Calculated properties

With r2SCAN+D3(BJ)-ATM, we obtain for the (100) surface of LaPdGe2Si (I4mm) (6.7 Å film) an E_vac − EF of 3.95 eV.
With r²SCAN, we obtain for Br substituting for Te (7-fold site) in Sc7Si2Te2 (Imm2) (1 in 6) a substitutional energy of 0.41 eV.
With revM06, we obtain for Zn substituting for Cu in NaCuMnSe2 (Cm) (1 in 6) (remark: doubtful) a total spin magnetic moment of the cell of 0.000 μ_B and a largest on-site spin moment of 4.468 μ_B.
With GGA-PBEsol, we obtain for V_Ti^0 (site 2 of 3) in Ti2Se3 (P-31c) (40-atom cell) an electronic density of states near the Fermi level (within about 0.4 eV) of 0.614 states/eV per atom.
With r²SCAN, we obtain for the PdNi6(11-20) surface (R-3m) (6.3 Å film) an electronic density of states near the Fermi level (within about 0.2 eV) of 1.192 states/eV per atom, a spin polarisation of the electronic states near the Fermi level of -76.73 % and a largest on-site spin moment of 0.944 μ_B.
With TM, we obtain for CuBiSeTe (R-3m) a harmonic mean of the directional hole effective masses of 0.234 mₑ.
With HSE, we obtain for the ordered Mg0.4Cd0.6Se0.4Te0.6(010) surface (Cm) (6.7 Å film) an IP of 6.03 eV.
With DFT-LDA, we obtain for a 2D form of HfPt2S6 (R-3) (3 layers) a calculated minimum direct band gap of 1.335 eV.
With HSE, we obtain for NbNi2Al (P6_3/mmc) an electronic density of states near the Fermi level (within about 0.4 eV) of 0.376 states/eV per atom.
With r2SCAN+D3(BJ), we obtain for Zr_Bi (site 1 of 2) in Bi2InSb3Te9 (P3m1) (1 in 6) a substitutional energy of -1.52 eV.
With GGA-PBEsol, we obtain for the ordered GaP0.5As0.5(0001) surface (R-3m) (13.0 Å film) a calculated bandgap of 0.00 eV. In the lab, bulk GaP0.5As0.5 (alloy, F-43m) shows a band gap of 2.0 eV (300 K).
Calculations on Nb5Ni (Cmmm) with PET-OMat-S (machine-learned potential) (remark: without LO-TO splitting) yield a highest-frequency Γ mode without LO–TO splitting of 236 cm^-1.
With HSE06+D3, we obtain for CaFAt (P4/nmm) an average volume per atom of 26.1 A^3/atom.
With r2SCAN+D3(BJ), we obtain for SrLa2SnO6 (P2_1/c) a formation enthalpy of -2.99 eV atom⁻¹.
With HSE12s, we obtain for the (010) face of YC (yttrium monocarbide) (C2/m) (3.5 Å film) an electronic density of states near the Fermi level (within about 0.2 eV) of 0.731 states/eV per atom.
Calculations on a neutral Nb interstitial in Ta2Nb6AsP7 (Pm) (32-atom cell, from the pure elements) with GGA-PBEsol yield an energy of formation of 5.68 eV.
With GGA-PBEsol, we obtain for AgInTe2 (silver indium telluride) (Pmn2_1) an average volume per atom of 33.2 A^3/atom. In experiments on AgInTe2 (I-42d), the volume is 33.02 Å³/atom (diffraction).
With DFT-LDA, we obtain for Rh substituting for Ta in 2H-TaS2 (P63/mmc) (1 in 8) (remark: doubtful: the cells may differ in a second way, such as a distortion that only some of them made, so their differences needn't come from the stated change) an electronic density of states near the Fermi level (within about 0.4 eV) of 0.407 states/eV per atom.
With DFT-LDA, we obtain for the Sc4GaC2Sb(11-20) surface (P-6m2) (5.0 Å film) an E_vac − EF of 3.76 eV.
With GGA-PBEsol, we obtain for the ordered Ta0.625Nb0.375(110) surface (P4/mmm) (11.6 Å film) an E_vac − EF of 4.73 eV.
Calculations on the (110) surface of Tl2Se5 (C2/m) (12.3 Å film) with WC (remark: doubtful: it includes the strain energy of another functional's geometry) yield a surface formation energy of 0.21 J m⁻².
With MACE-MPA-0 (machine-learned potential), we obtain for the Co2Fe(101) surface (I4/mcm) (3.4 Å film) a surface formation energy of 1.83 J m⁻².
Calculations on a neutral Al-on-La antisite (7-fold site) in La2AlSi (Pmc21) (32-atom cell, from the pure elements) with PET-MAD-S 1.6 (machine-learned potential) yield an energy of formation of 1.90 eV.
Calculations on Ag9Cu (P4/m) with HSE12 yield a calculated bandgap of 0.00 eV.